Computed values

cubic NiCuScY (space group No. 216), on the lattice of YScIrNi | SCAN | net magnetic moment μ: 0.00 μB/atom
monoclinic FeCaOSe (space group No. 4) | PBEsol+SOC | net magnetic moment μ: 0.00 μB/atom
tetragonal Au₂Ti (space group No. 139), +2.4% biaxial strain in the (100) plane, other dimensions held | PBEsol | net magnetic moment μ: 0.12 μB/atom
Sc3CoPd2 (space group P4/mmm) | LDA+SOC | net magnetic moment μ: 0.00 μB/atom
orthorhombic CuCrO₂ (cuprous chromite) (space group No. 63) | HSE06 | net magnetic moment μ: 0.00 μB/atom
MnTe (space group Cmc21), -2.4% biaxial strain in the (100) plane | DD-RSH-CAM | net magnetic moment μ: 0.00 μB/atom
tetragonal Al₄Co₂Fe (space group No. 139) | BEEF-vdW | net magnetic moment μ: 0.02 μB/atom
monoclinic HgMnSr₂O₂Se₂ (space group No. 8) | LDA+U | net magnetic moment μ: 0.00 μB/atom
tetragonal MnCuAs (space group No. 129), -3% biaxial strain in the (001) plane, other dimensions held | HSE12 (remark: not the ground state; doubtful: it relaxed to a cell whose proportions differ from the given one's by over 8%) | net magnetic moment μ: 1.62 μB/atom
rhombohedral WNiF₆ (space group No. 148) | r2SCAN+rVV10 | net magnetic moment μ: 0.00 μB/atom
orthorhombic RuNO₂F₆ (space group No. 65) | r2SCAN+rVV10 | net magnetic moment μ: 0.30 μB/atom
trigonal Cr₂SrSb₂ (space group No. 164) | PBEsol+SOC | net magnetic moment μ: 1.59 μB/atom
cubic AgCu₂Ru (space group No. 216) | r2SCAN | net magnetic moment μ: 0.45 μB/atom
Sr2LaFe2RuO9 (space group P-3m1) | r2SCAN | net magnetic moment μ: 0.75 μB/atom
trigonal Mn₂SrP₂ (space group No. 164) | LDA | net magnetic moment μ: 0.51 μB/atom
PtMn (space group P4/mmm), +1.6% uniaxial strain along [001] | HSE06 | net magnetic moment μ: 0.00 μB/atom
cubic MgNiCoMn (space group No. 216) | r2SCAN+rVV10 | net magnetic moment μ: 1.16 μB/atom
PtNi5 (space group P2/m) | PBEsol | net magnetic moment μ: 0.58 μB/atom
Pb3FeNb2O9 (space group P-3m1) | MS0 | net magnetic moment μ: 0.27 μB/atom
cubic Pt₃Mn (space group No. 221), on the lattice of MnFe3 | HSE06 | net magnetic moment μ: 1.22 μB/atom [experiment: unstrained Pt3Mn (Cu3Au type, Pm-3m): saturation moment per atom 1.03 μB (77 K)]
tetragonal Pd₃Co (space group No. 123), +2% biaxial strain in the (001) plane | r2SCAN | net magnetic moment μ: 0.77 μB/atom [experiment: unstrained Pd3Co (alloy, Fm-3m): saturation moment per atom 0.85 μB (magnetic induction)]
FePd3 (space group P4/mmm) | r2SCAN-L | net magnetic moment μ: 0.00 μB/atom [experiment: FePd3 (Pm-3m): saturation moment per atom 1.1 μB (magnetic induction)]
hexagonal Pd₅Mn (space group No. 189), +6.75% shear strain between [1-100] and [11-20] | TM (remark: not the ground state) | net magnetic moment μ: 0.83 μB/atom
trigonal InVAsF₆ (space group No. 143), on the lattice of VInSbF6 | PBEsol | net magnetic moment μ: 0.33 μB/atom
orthorhombic Zn₂Ca₂Eu (space group No. 65) | r2SCAN | net magnetic moment μ: 1.57 μB/atom
YMn2SiP (space group I4mm) | LDA | net magnetic moment μ: 0.72 μB/atom
Heusler SnFeCo₂ | PBEsol+SOC | net magnetic moment μ: 1.40 μB/atom [experiment: SnFeCo2 (Fm-3m): saturation moment per atom 1.295 μB (film, 5 K, magnetometry)]
orthorhombic Co₃Ba₂S₅ (space group No. 65) | optB88-vdW (remark: not the ground state; doubtful) | net magnetic moment μ: 0.60 μB/atom
rhombohedral ReCaF₆ (space group No. 148), +2% biaxial strain in the (11-20) plane | LDA | net magnetic moment μ: 0.38 μB/atom
1T-vanadium disulfide, +1.12% shear strain between [11-20] and [0001] | r2SCAN | net magnetic moment μ: 0.33 μB/atom
D03-ordered triiron aluminide | r2SCAN+SOC | net magnetic moment μ: 1.87 μB/atom [experiment: saturation moment per atom 1.3 μB]
L12 Ni₃Mn | WC | net magnetic moment μ: 1.16 μB/atom [experiment: saturation moment per atom 1.02 μB (atomically ordered)]